Simulation summary

## Al4InGaP4As2 (#8)
PBEsol results
volume: 22.0 Å³/atom

## SrPdAg4 (F-43m), neutral Ag vacancy, 24-atom cell
PBEsol results
density of states within about 0.4 eV of the Fermi level: 0.308 states/eV per atom

## cassiterite (SnO2)
HSE06 results
calculated band gap: 2.90 eV
measured: band gap = 3.5 eV (rutile)

## (0 0 1) Sr2SnS3 surface (#15), 7.9 Å film
HSE06 results
surface energy: 0.38 J/m2

## W2TiMoTe8 (#156), point defect As_Te (site 8 of 8), 1 in 24
r2SCAN+rVV10 results
lattice constant a: 3.583 Å
lattice constant c: 27.95 Å
mean distance from the doped site to its 3 nearest neighbours: 2.526 Å
change in volume per atom: -1.180 %

## Ru2Rh (#164), point defect Ru_Rh⁰, 54-atom cell, Rh-rich
HSE06 results
remark: doubtful: it includes the strain energy of another functional's geometry
defect formation energy: -0.10 eV

## LaCuAl3 (Fmm2)
PBEsol results
volume: 19.2 Å³/atom

## Ti3SiGe2 (P63/mmc), Nb substituting for Ti (next to 6 Ge), 1 in 18
r2SCAN results
density of states within about 0.4 eV of the Fermi level: 0.371 states/eV per atom

## (11-20) Ga2BP3 surface (#156), 7.3 Å film
WC results
ionization energy: 5.39 eV

## (1 1 0) MgYPt2 surface (#123), 7.3 Å film
BLYP results
work function: 3.06 eV

## thortveitite-type In2Si2O7, point defect Rh_Si, 1 in 6
r2SCAN+rVV10 results
net spin moment of the cell: 1 μB
largest spin moment on one atom: 0.501 μB

## PtS2, neutral S vacancy in a sheet, 36-atom cell
PBEsol results
remark: doubtful
electron affinity: 4.94 eV

## (10-10) Hf3NbAl2 surface (#164), 8.3 Å film
PBEsol results
surface energy: 2.24 J/m2

## Co2CrS4 (P-42m)
LDA+SOC results
net moment: 0.16 μB/atom

## Sn3PtS8 (#164)
LDA (VWN) results
calculated band gap: 1.31 eV

## YNiB4 (#139), point defect Al_B (3-fold site), 1 in 16
r2SCAN results
lattice constant a: 7.604 Å
lattice constant c: 8.738 Å
mean distance from the doped site to its 3 nearest neighbours: 2.031 Å
change in volume per atom: 5.247 %

## Ag2CdGeTe2S2 (#5)
HSE06 results
volume: 27.7 Å³/atom

## β-V2O5 (#11)
rVV10 results
lattice constant a: 6.363 Å
lattice constant b: 3.567 Å
lattice constant c: 7.185 Å
measured: a = 7.114 Å (beta, monoclinic high-pressure polymorph, powder, crystal structure data from earlier work, on the paper's own axes)

## Pb4SeTeS2 (Cmmm)
B1WC results
calculated band gap: 0.73 eV

## (0 1 0) ordered Sn0.25Si0.25Ge0.5 surface (#26), 14.2 Å film, hydrogen-capped
r2SCAN results
surface energy relative to the bulk and H2 molecules: 0.393 J/m²

## Ba3W2O9 (#167), point defect Ga_W, 1 in 4
RS-DDH results
remark: doubtful
calculated widest gap near the Fermi level: 3.235 eV

## CaYIr2Ga (#44)
r2SCAN results
energy of formation: -0.79 eV/atom

## ordered Ti0.5Zr0.5Se1.75Te0.25 (#6)
rev-vdW-DF2 results
density of states within about 0.4 eV of the Fermi level: 0.315 states/eV per atom

## SrCaPd2Ag2 (Imm2)
GAM results
calculated band gap: 0.00 eV